First-principles data

## Ba3SrTa2O9 (P-3m1)
PBEsol results
volume: 15.4 Å³ per atom
experiment: Ba3SrTa2O9 (P63/mmc): volume 16.34 Å³/atom (diffraction)

## CuI (P4/nmm)
r2SCAN+rVV10 results
volume: 26.2 Å³ per atom
experiment: CuI (F-43m): volume 29.08 Å³/atom (diffraction)

## W2Mo2Se7Te (Pm), (001) plane strained biaxially by +2%
PET-OMAD-S+D3(BJ) (machine-learned potential) results
volume: 19.8 Å³ per atom

## 24R-carborundum, (10-10) plane strained biaxially by +2.4%
PBE results
volume: 10.9 Å³ per atom
experiment: unstrained SiC (24-layer polytype, R3m): volume 10.37 Å³/atom (diffraction)